* Pd-Cu-Sn compound Pd2CuSn in P4/mmm, external pressure of 2 GPa: SevenNet-l3i5 (machine-learned potential) lowest zone-centre optic mode frequency (negative when imaginary) 77.93 cm-1
* Sn4SSe3 in P4/mmm, on the lattice of Pb4SSe3: r2SCAN calculated VBM–CBM gap 0.00 eV [measured: unstrained Sn4SSe3 (alloy, Pnma): band gap = 0.94 eV (300 K)]
* Cu2CdSiSe4 in Ama2: MACE-MPA-0 (machine-learned potential) (remark: without LO-TO splitting) top zone-centre optical mode 352 cm-1
* Ti-Al compound TiAl8 in I4/mmm: HSE06 calculated VBM–CBM gap 0.00 eV
* Nb-Ru-Li compound NbRu2Li in Fm-3m: HSE12 calculated VBM–CBM gap 0.00 eV
* cubic STO, sheared by +4.5% between the [001] and [110] axes: HSE06 (remark: doubtful: two programs disagree under PBEsol) harmonic average of the effective mass of holes over crystal directions 1.123 m_0
* magnesium mercury oxide Mg2HgO3 in P2/m, lattice fixed to that of Mg2CdO3: r²SCAN-L energy at which optical absorption first reaches 10 per micrometre 2.500 eV, reflectance R at λ = 589 nm 18.99 %, refractive index at 589 nm 2.500, absorption index k at 589 nm 0.306, refractive index at 193 nm 1.598, absorption index k at 193 nm 0.820
* La-Pd compound LaPd5 in F-43m: PBEsol bulk modulus B 145 GPa